Simulation summary

Q: What does DFT-PBEsol give for LaNiZnGa in R3m?
A: The formation enthalpy is -0.4 eV per atom.

Task: estimate the PET-OMAD-S (machine-learned potential) result for Cs in R-3m.
Answer: cell volume per atom 114 A^3/atom
Experimentally, Cs (Im-3m) has a volume of 111.66 Å³/atom (78 K, diffraction).

Q: What does DFT-r2SCAN give for V7W in I4/mmm (remark: without LO-TO splitting)?
A: The highest phonon wavenumber at q = 0 (without LO–TO splitting) is 280 1/cm.

Q: What does PET-OMat-S (machine-learned potential) give for MoCo2 in Immm (biaxial ε∥ = +1%, (001) plane)?
A: The cell volume per atom is 12 A^3/atom.